Simulation summary

Task: estimate the DFT (PBE) result for BiCdGeN (space group P3m1, #156) (at 2 GPa).
Answer: density of states N(E) averaged over approximately E_F ± 0.2 eV 0.171 states/eV per atom

Task: estimate the AM05 result for BaNb3O9Sr2 (space group P-3m1, #164).
Answer: elastic modulus C33 283.8 GPa, elastic modulus C44 116.8 GPa, Poisson's ratio (Hill) 0.281, polycrystalline longitudinal sound velocity 7.151 km s⁻¹, v_t (polycrystal) 3.945 km s⁻¹ and Debye temperature Θ_D from the average sound velocity 553.6 K

Task: estimate the SevenNet-0 (machine-learned potential) result for Hg3SSeTe (space group P3m1, #156) (remark: without LO-TO splitting).
Answer: highest phonon wavenumber at q = 0 (without LO–TO splitting) 236 cm⁻¹

Q: What does DFT (PBEsol) give for AlO3Sc (space group I4/mcm, #140) (at 3 GPa)?
A: The cell length a is 5.077 angstrom, the c-axis lattice parameter is 7.145 angstrom, the density is 4.326 g/cm^3, the average nearest-neighbor distance ⟨d_NN⟩ is 1.901 angstrom, the minimum distance from Al to its nearest neighbors is 1.786 angstrom and the longest Al–neighbour distance in the first coordination sphere is 1.879 angstrom.
As measured, AlO3Sc (perovskite, Pnma) at ambient pressure has a density of 4.28 g/cm³.

Q: What does DFT (PBEsol) give for Zn6S2Se3Te (space group Cm) (-2.4% uniaxial strain along [010]) (remark: doubtful)?
A: The direction-averaged hole mass m_h (harmonic mean) is 0.460 m_e.

Q: What does DFT (PBEsol) give for cubic perovskite CsF3Pb?
A: The enthalpy of formation is -2.48 eV atom⁻¹.

Q: What does DFT (r2SCAN) give for Ba3SrZr2O8 (space group Amm2) (-1.5% uniaxial strain along [001])?
A: The cell length a is 5.933 angstrom, the b is 5.933 angstrom, the c-axis lattice parameter is 13.10 angstrom, the density is 5.833 g/cm^3, the average nearest-neighbor distance ⟨d_NN⟩ is 2.219 angstrom and the minimum distance from Ba to its nearest neighbors is 2.510 angstrom.

Task: estimate the rev-vdW-DF2 result for C5GeSi6 (space group P3m1, #156).
Answer: density of states N(E) averaged over approximately E_F ± 0.4 eV 0.142 states/eV per atom

Q: What does DFT (r2SCAN) give for LuO8ScTa2 (space group Cm, #8)?
A: The calculated band-gap energy is 4.15 eV.

Q: What does PBE+U give for cubic Ag2O (space group Pn-3m)?
A: The B_0 is 70 GPa.

Q: What does mBJ give for I2Mn (space group C2/m, #12) (uniaxial strain ∥ [010]: +3.6%, transverse dimensions constant) (remark: doubtful)?
A: The average electron effective mass is 1.71 m_e.

Task: estimate the r2SCAN+D3(BJ) result for O (space group P3221, #154).
Answer: calculated band-gap energy 4.23 eV

Q: What does DFT (PBEsol) give for Ba4Bi3 (space group I-43d) (remark: doubtful: the average over energy may be far from the value at the Fermi level itself, and can even change the other way)?
A: The density of states N(E) averaged over approximately E_F ± 0.4 eV is 0.601 states/eV per atom.

Q: What does DFT (PBEsol) give for HfO7SnSr3 (space group I4mm, #107)?
A: The mean atomic volume is 14.3 A^3/atom.

Q: What does RPBE give for C15 Pd2Sr?
A: The density of states N(E) averaged over approximately E_F ± 0.2 eV is 0.413 states/eV per atom.

Task: estimate the PET-OMat-S (machine-learned potential) result for spinel MnO4Ti2.
Answer: mean atomic volume 11.6 A^3/atom

Q: What does DFT (LDA) give for BaO6PbZr2 (space group P4/mmm, #123) (-3% uniaxial deformation along [110])?
A: The calculated minimum direct energy gap is 3.308 eV.

Task: estimate the PW91 result for zinc-blende CdO.
Answer: mean atomic volume 17.0 A^3/atom
When CdO (Fm-3m) is measured, the volume is 12.94 Å³/atom (diffraction).

Q: What does WC give for GaMgO4Sc (space group R3m, #160) (remark: doubtful)?
A: The direction-averaged hole mass m_h (harmonic mean) is 1.479 m_e.

Task: estimate the Tersoff (force field) result for SiGe (space group R-3m) (-1.5% biaxial strain in the (11-20) plane, other dimensions held) (remark: without LO-TO splitting).
Answer: highest phonon wavenumber at q = 0 (without LO–TO splitting) 526 cm⁻¹
Experiment gives Si0.5Ge0.5 (diamond-type random alloy, Fd-3m) a highest zone-centre phonon of 490 cm⁻¹ (film, 300 K, Raman scattering).

Q: What does DFT (PBEsol) give for wurtzite BeO (space group P63mc, #186) (+2% uniaxial deformation along [11-20])?
A: The static ε_r is 7.2.
In the lab, unstrained BeO (P63mc) shows a static permittivity of 6.8 (99.5% BeO ceramic).

Q: What does DFT (PBE) give for AgH4NaPd (space group P42/mmc, #131)?
A: The direction-averaged hole mass m_h (harmonic mean) is 1.314 m_e, the highest Γ-point phonon frequency of the simulation cell is 1804 cm⁻¹ and the relative energy E_rel (reference: I-4m2 ordering) is 3.419 meV atom⁻¹.

Task: estimate the rev-vdW-DF2 result for L12 LaPb3 (space group Pm-3m, #221) (remark: doubtful).
Answer: Fermi velocity averaged over the Fermi surface 5.650 10⁵ m/s

Task: estimate the DFT (PBEsol) result for O5SbTa (space group I4mm, #107).
Answer: mean atomic volume 18.5 A^3/atom